Calculated properties

PET-MAD-S 1.6 (machine-learned potential) gives orthorhombic ordered In0.5Ga0.5Sb (#59) (at a pressure of 2 GPa) an atomic volume of 25.2 Å3/atom. LDA predicts that 3C-AlN has a G_Hill of 123.8 GPa, an isotropic Young's modulus in the Voigt–Reuss–Hill (VRH) scheme of 310.7 GPa, an elastic stiffness c11 of 300.5 GPa, an elastic stiffness c12 of 166.7 GPa and an elastic stiffness c44 of 186.7 GPa. In experiments on AlN (P63mc), the shear modulus is 130 GPa and the Young's modulus is 308 GPa (298 K). PBE predicts that rhombohedral Hf5C2N3 (#166) ((0001) biaxial strain, ε = -3%) has an a-axis lattice constant of 3.145 Å, a c-axis lattice parameter of 40.43 Å, a calculated density of 13.78 g/cm³, a mean nearest-neighbour distance of 2.247 Å, a minimum distance from N to its nearest neighbors of 2.236 Å and a first-shell N bond distance (max.) of 2.295 Å. r²SCAN gives tetragonal YSiGeTaO8 (#119) an atomic volume of 11.5 Å3/atom. r²SCAN gives trigonal ordered Sn0.25Si0.25Ge0.5 (#156) a frequency of the lowest Γ-point optical mode (negative values denote imaginary frequencies) of 44.86 cm⁻¹. WC gives rhombohedral YGaO3 (#167) (remark: doubtful: it includes the strain energy of another functional's geometry) an E_f of -2.73 eV atom⁻¹. PBE+D3(BJ) predicts that tetragonal ZnPb3O4 (#99) (+1% strain along [100], no Poisson relaxation) has a mean nearest-neighbour distance of 2.230 Å, a minimum distance from O to its nearest neighbors of 2.041 Å and a first-shell O bond distance (max.) of 2.363 Å. PBE gives cubic MnS (#225) (remark: not the ground state; without LO-TO splitting) a highest optical phonon frequency at Γ of 204 cm⁻¹. When MnS (rock salt, Fm-3m) is measured, the highest zone-centre phonon is 185 cm⁻¹ (infrared reflectance). r²SCAN gives In2GaAlS6 (P-6m2) a directional harmonic mean hole mass ⟨1/mh*⟩⁻¹ of 1.032 m0. PBEsol gives hexagonal TaInS2 (#187) (+1.5% strain along [1-100], no Poisson relaxation) a mean nearest-neighbour distance of 2.540 Å, a minimum distance from In to its nearest neighbors of 2.800 Å and a first-shell In bond distance (max.) of 2.800 Å. GFN1-xTB (tight binding) gives an ultrathin sheet of MoSe2 (in-plane uniaxial ε = +2.4%, ⊥ shortest lattice translation, other dimensions kept constant) an E(ε) − E(0) of 4.329 meV atom⁻¹ and a uniaxial membrane stress (negative in compression) of 1.716 N/m. SevenNet-l3i5+D3(BJ) (machine-learned potential) gives orthorhombic ordered Hf0.25Zr0.5Ti0.25O2 (#25) (at a pressure of 5 GPa) an atomic volume of 10.7 Å3/atom. r2SCAN+D3(BJ) gives PHF2 (P212121) (-2% biaxial strain in the (001) plane) a directional harmonic mean hole mass ⟨1/mh*⟩⁻¹ of 1.017 m0, an E(ε) − E(0) of 2.065 meV atom⁻¹ and an average in-plane stress (tensile positive) of -0.754 GPa. PBEsol gives LaBiAl2O6 (P42/mcm) an electron band mass of 0.45 m0. PET-MAD-S 1.6 (machine-learned potential) gives monoclinic ordered Hf0.6Zr0.4N (#12) (remark: without LO-TO splitting) a highest optical phonon frequency at Γ of 507 cm⁻¹. PBE+D3(BJ) predicts that MoSSe (P-6m2) (-1.6% uniaxial strain along [1-100]) has an average transverse strain of 0.300 %.